Calculated properties

| compound | space group | system | theory | remark | result | experimental value |
|---|---|---|---|---|---|---|
| ordered Ge0.5SiSn0.5C | P3m1, #156 | point defect N_C (next to 4 Si), sublattice concentration 1/8 | LAK | doubtful: it includes the strain energy of another functional's geometry | substitution energy E_sub -1.09 eV | - |
| GeCrTe3 | R-3, #148 | - | r2SCAN+D3(BJ) | - | maximum atom-resolved spin moment 3.316 μ_B | ordered moment 3 μB (layered van der Waals crystal, ferromagnetic, single crystal, for Cr, 10 K, magnetization) |
| YSc2InN4 | C2/m | - | GGA-PBEsol | - | bulk modulus B0 190 GPa | - |
| YbBiSb(010) surface | Amm2, #38 | 9.1 Å thick film | r²SCAN | - | work function Φ 3.73 eV | - |
| TaTiC2(110) surface | P4/mmm, #123 | 4.4 Å thick film | AM05 | - | theoretical E_gap 0.00 eV | - |
| ordered CdSe0.5Te0.5(11-20) surface | P3m1, #156 | 6.7 Å thick film | GGA-PBEsol | - | CBM depth below vacuum 3.91 eV | - |
| ordered Sn0.5Ge0.5Sb2Se4 | C2/m, #12 | nanosheet, 1-layer | DFT-LDA | doubtful: it includes the strain energy of another functional's geometry | cleavage energy 0.23 J m⁻² | - |
| ordered ZnSe0.2Te0.8(11-20) surface | R3m, #160 | 4.2 Å thick film | WC | doubtful: it includes the strain energy of another functional's geometry | specific surface energy 0.31 J m⁻² | - |
| ordered Sc0.25In0.25Al0.5N(110) surface | Imma, #74 | 6.5 Å thick film | MACE-MPA-0 (machine-learned potential) | - | specific surface energy 0.83 J m⁻² | - |
| ordered Sn0.0625Ge0.0625Si0.875 | Amm2, #38 | - | PET-MAD-S 1.6 (machine-learned potential) | - | Voigt–Reuss–Hill shear modulus 50.57 GPa; polycrystalline Young's modulus (Hill) 125.7 GPa; frequency of the highest optical mode at Γ in the computed cell 503.0 cm⁻¹; GeSi7–SnSi7 mixing energy (I-42m endmembers as reference) 4.555 meV per atom | - |
| PbCdTe2 | R-3m, #166 | - | GGA-PBE | - | unit-cell parameter a 4.492 angstrom; cell parameter along the c axis 21.93 angstrom | - |
| In2Sc2Cd2O7N | R3m | far pair | MACE-MPA-0+D3(BJ) (machine-learned potential) | - | pair binding energy (negative = bound) 0.190 eV | - |
| alpha-Sr2VO4 | I4/mmm | Fe substituting for V, 1 in 5 | r²SCAN | - | unit-cell parameter a 3.821 angstrom; cell parameter along the c axis 12.62 angstrom; avg. dopant–NN distance (6 neighbors) 2.003 angstrom; lattice volume change on a per-atom basis 0.752 % | - |
| wilkmanite (Ni3Se4) | C2/m, #12 | (110) facet, 10.4 Å thick film | GGA-PBEsol | - | work function Φ 4.96 eV | - |
| Al2O3(11-20) surface | R3m, #160 | 4.5 Å thick film | GGA-PBEsol | - | nearest-neighbor distance averaged over all atoms 1.774 angstrom; slab thickness between the outermost nuclei 4.179 angstrom; smallest interatomic separation 1.721 angstrom | - |
| InAl6P5As2 | Imm2 | Ge substituting for P (site 2 of 5), 20% Ge | GGA-PBEsol | - | unit-cell parameter a 3.922 angstrom; b lattice parameter 3.955 angstrom; cell parameter along the c axis 40.20 angstrom; avg. dopant–NN distance (4 neighbors) 2.507 angstrom; lattice volume change on a per-atom basis 2.236 % | - |
| SiGe5C6(10-10) surface | P31m, #157 | 14.3 Å thick film | DFT-LDA | - | CBM depth below vacuum 4.37 eV | - |
| ordered Mo0.5W0.5N | P-6m2, #187 | - | GGA-PBEsol | - | DOS near EF (about ±0.4 eV) 0.542 states/eV per atom | - |
| ScInSe3 | P3m1, #156 | nanosheet, 2 monolayers | DFT-LDA | doubtful: the k-mesh, or the interpolation on it, may be too coarse | work function Φ 3.89 eV | - |
| ordered Na0.75Li0.25NbO3 | R3, #146 | - | GGA-PBEsol | - | heat of formation -2.61 eV/atom | - |
| InGaAlN3 | P3m1, #156 | point defect N_i^×, 36-atom supercell | GGA-PBE | - | total spin magnetic moment of the cell 0.998 μ_B; maximum atom-resolved spin moment 0.408 μ_B | - |
| Sc2AgGeN4 | P-6m2, #187 | point defect Mo_Sc, sublattice concentration 1/8 | DFT-LDA | - | DOS near EF (about ±0.4 eV) 0.110 states/eV per atom | - |
| ZrPtGe2(010) surface | Pmn21, #31 | 6.2 Å thick film | r2SCAN+SOC | - | work function Φ 3.94 eV | - |
| Sr2SnSbP2 | P4mm, #99 | - | r2SCAN+SOC | - | volume per atom 28.8 Å3/atom | - |